Calculated properties

crystal	symmetry	system	method	volume [Å³/atom]	experiment
chlorine	#64	at 3 GPa	rev-vdW-DF2	21.8	Cl (Cmce) at ambient pressure: volume 28.35 Å³/atom (100 K, diffraction)